## InNbO4 (indium orthoniobate) (space group P2/c)
hybrid DFT (HSE06) results
mean atomic volume: 12.0 A^3/atom
experiment: volume 11.96 Å³/atom (diffraction)

## Ti2CrPd (space group P4/mmm)
DFT (r2SCAN) results
mean atomic volume: 14.7 A^3/atom

## RbInTe2 (space group I4/mcm)
r2SCAN+rVV10 results
theoretical density: 5.27 g/cc
formation energy ΔE_cp relative to the most competing phases: -83 meV atom⁻¹
cohesive energy of the solid: 3.02 eV per atom

## Ba2SrPd (space group Immm)
DFT (r2SCAN) results
computed band gap: 0.00 eV

## AsCl3 (butter of arsenic) (space group P2_12_12_1), (110)-oriented surface
r2SCAN+rVV10 results
surface energy σ: 0.13 J m-2

## Ca3V2O7 (space group Cmc2_1)
hybrid DFT (HSE06) results
remark: the magnetic order is undecided
highest magnetic moment on any atom: 0.77 μB
spontaneous magnetization: 0.17 T

## FeNi7 (space group Fm-3m)
DFT (r2SCAN) results
highest magnetic moment on any atom: 3.13 μB
spontaneous magnetization: 1.09 T
Fermi-level spin polarization magnitude: 67 %
energy advantage of parallel spin alignment over the best alternative arrangement: 61 meV per magnetic atom

## Ti2SnO6 (space group C2/m)
DFT (r2SCAN) results
mean atomic volume: 11.5 A^3/atom